DFT results

Crystal  Space group  Case  Method  Remark  Result  expt.
NiSi2  Fm-3m  at 16 GPa  GFN1-xTB (tight binding)  -  atomic volume 13 Å³ per atom  NiSi2 (Fm-3m) at ambient pressure: volume 13.17 Å³/atom (diffraction)
Hg2Zn2S3Se  Pm  -  PBE  -  bulk modulus 54 GPa  -
Ge5Si7  P3m1  -0.5% biaxial strain in the (10-10) plane  GFN1-xTB (tight binding)  -  atomic volume 23 Å³ per atom  -
aluminum(III) oxide  #160  -  rigid-ion Morse (force field)  -  atomic volume 9 Å³ per atom  Al2O3 (R-3c): volume 8.49 Å³/atom (298 K, diffraction)
Al₂PN  #115  -  PET-OMAD-S (machine-learned potential)  -  lowest zone-centre optic mode frequency (negative when imaginary) 212.1 cm^-1  -
alpha-chromium sesquioxide  -  +1% equibiaxial strain in (0001), other strain components zero  PBEsol  -  mean nearest-neighbor separation 1.957 Å; minimum distance from O to its nearest neighbors 1.957 Å; longest center-to-vertex distance in the O coordination polyhedron 2.010 Å  -
yttrium lutetium fluoride (YLuF₆)  #10  -  PBE  -  average electron effective mass 0.54 m_e  -
AuPO₂  #166  -  PET-OMat-S (machine-learned potential)  -  bulk modulus 112 GPa  -
hafnium titanium tungsten nitride (HfTi₂W₃N₆)  #156  -2% isotropic strain within the (0001) plane  PET-OMAD-S (machine-learned potential)  -  E_strained − E_unstrained 15.35 meV per atom; avg. in-plane stress (+ = tension) -12.82 GPa  -
InAlAsSb  Pmm2  +1% biaxial strain in the (001) plane  PBE+D4  -  atomic volume 29 Å³ per atom  -
Ru₂Cl₃Br₃  #38  +0.8% isotropic strain within the (001) plane  PBE  -  average DOS within approximately ±0.2 eV of the Fermi level 0.796 states/eV per atom  -
cubic potassium metatantalate  -  -1.2% isotropic strain within the (001) plane  PBEsol  -  E_strained − E_unstrained 6.363 meV per atom; avg. in-plane stress (+ = tension) -6.533 GPa  -
Rb4Ca3CdCl12  Im-3m  +1.5% uniaxial strain along [001]  HSE06@PBE  -  calculated bandgap 6.1 eV  -
titanium rhenium telluride (TiReTe₄)  #187  -  rev-vdW-DF2  -  average DOS within approximately ±0.2 eV of the Fermi level 0.704 states/eV per atom; spin polarization near the Fermi level 0.99 %  -
Gd-Pt-Zn compound GdPtZn  #62  -  PBE+U  -  largest atomic spin magnetic moment 6.910 μ_B  -
Li-Pd compound LiPd₇  #225  -  PBEsol  -  cell parameter a 7.691 Å; density 10.98 g/cc; mean nearest-neighbor separation 2.719 Å  -
zircon-type ScPO4  I41/amd  +0.5% biaxial strain in the (001) plane  PBEsol  -  static dielectric constant 11  -
Zn₃SSe₂  #119  -  Stillinger-Weber (force field)  -  atomic volume 22 Å³ per atom  -
aluminum tantalum bismuth oxide (Al₂TaBiO₈)  #3  -  PET-OMAD-S (machine-learned potential)  -  lowest zone-centre optic mode frequency (negative when imaginary) 118.0 cm^-1  -
Hg₅S₃Se₂  #160  -  r²SCAN  -  calculated bandgap 0.0 eV  -
Mg5CuO6  P2/m  -  PBE  -  average distance from the Cu site to its 6 nearest neighbors 2.166 Å  -
strontium titanium indium carbide (Sr₃Ti₃In₂C₂)  #115  constrained to the Sr₃Hf₃In₂C₂ lattice  rSCAN  -  average DOS within approximately ±0.2 eV of the Fermi level 0.587 states/eV per atom  -
niobium sulfide (Nb₂S₅)  #65  -  SCAN  -  average DOS within approximately ±0.2 eV of the Fermi level 0.535 states/eV per atom  -
WAsBr  P-6m2  -  PBE  -  calculated bandgap 0.0 eV  -
manganese tin titanium oxide (MnSnTi₂O₆)  #146  constrained to the MnCoTi₂O₆ lattice  LDA  -  magnetic moment 0.5 μ_B/atom  -
barium hafnium titanium oxide (Ba₃HfTi₂O₉)  #25  +1.6% isotropic strain within the (001) plane  MACE-MPA-0 (machine-learned potential)  -  atomic volume 14 Å³ per atom  -
BaMo₆S₈ Chevrel phase  -  +0.8% isotropic strain within the (0001) plane  WC  doubtful  average DOS within approximately ±0.4 eV of the Fermi level 0.485 states/eV per atom  -
rock-salt aluminum monophosphide  #225  -  PBEsol  -  average DOS within approximately ±0.2 eV of the Fermi level 0.336 states/eV per atom; average v_F 6.566 10⁵ m/s; Voigt–Reuss–Hill shear modulus 49.40 GPa; E_VRH 128.7 GPa; C11 204.6 GPa; C12 60.62 GPa  -
HgMn3Te4  P-3m1  -  PET-OMat-S (machine-learned potential)  without LO-TO splitting  highest phonon wavenumber at q = 0 (without LO–TO splitting) 184 cm^-1  -
Pd-Ag compound Pd₂Ag  #63  at p = 8 GPa  PBE  -  average DOS within approximately ±0.2 eV of the Fermi level 0.856 states/eV per atom  -
Na₄BrCl₃  #221  +4.5% isotropic strain within the (001) plane  PBE  -  calculated bandgap 4.5 eV  -
InGa3Te4  P3m1  -  rVV10  -  lowest zone-centre optic mode frequency (negative when imaginary) 18.75 cm^-1  -